Simulation summary

[r2SCAN] HfCr2 [Fd-3m], (311) surface, no spin: E_surf = 3.0 J m-2
[PBEsol] LiPd7As2 [I4/mmm], H_i: binding energy for single-H insertion = 0.47 eV, relaxation volume of one H interstitial = 2.0 Å³, change in total magnetic moment of the cell on adding one H atom = 0.00 μB
[r2SCAN] Cu2GaBS4 [I-4]: calculated direct gap E_g^dir = 2.20 eV
[r2SCAN+rVV10] Pd2AuTe6(0001) [P-31m]: E_surf = 0.4 J m-2
[HSE06] tetraarsenic tetrasulfide (As4S4) [C2/c]: calculated direct gap E_g^dir = 2.53 eV, bandgap calculated with spin–orbit coupling (SOC) = 2.37 eV [lab value: As4S4 (realgar, P21/c): band gap 2.5 eV]
[LDA] MnP-type iridium monosilicide: mean atomic volume = 14 Å³ per atom [lab value: volume 13.99 Å³/atom (diffraction)]
[HSE06] AgZn3InS5 [P1]: calculated VBM–CBM gap = 2.4 eV
[r2SCAN] Li4TaO5 [I4/m] (remark: with most of the surface rearranged): contribution of {001} to the surface area of the equilibrium crystal shape (ECS) = 0.0 %
[r2SCAN] ScBC [P63/mmc]: mean atomic volume = 9 Å³ per atom
[BEEF-vdW, on RPBE's structures] Co2FeAl(110) [Fm-3m]: energy of adsorption E_ad of hydrogen at the BEEF-vdW level = -0.59 eV, energy of adsorption E_ad of sulfur at the BEEF-vdW level = -2.44 eV, E_ads(H) − E_ads(S) (BEEF-vdW) = 1.85 eV
[r2SCAN] Mo5B3 [I4/mcm], O_i: binding energy for single-O insertion = 0.28 eV, relaxation volume of one O interstitial = 8.1 Å³, change in total magnetic moment of the cell on adding one O atom = 0.00 μB
[r2SCAN+rVV10] SiBr2Cl2 [P21/c], (100) surface: E_surf = 0.1 J m-2
[r2SCAN+rVV10] lithium antimonate (LiSbO3) [R3c], (01-12) surface plane (remark: may be polar): E_surf = 1.8 J m-2
[r2SCAN] Ba3SrCa2W2O12(121) [P1]: E_surf = 1.2 J m-2
[r2SCAN] B82-Zr2Al [P63/mmc]: calculated VBM–CBM gap = 0.0 eV [lab value: Zr2Al (phase not stated): band gap 0 eV (metallic, no gap)]
[a hydrogen-like model (on r2SCAN+rVV10's band mass)] Ge4TeSe3 [Pmn2_1], P_Se (remark: a hydrogen-like estimate): depth of the deepest CTL from the closest band edge = 0.00 eV, ionisation energy of the P acceptor (E_A − E_VBM) = 0.00 eV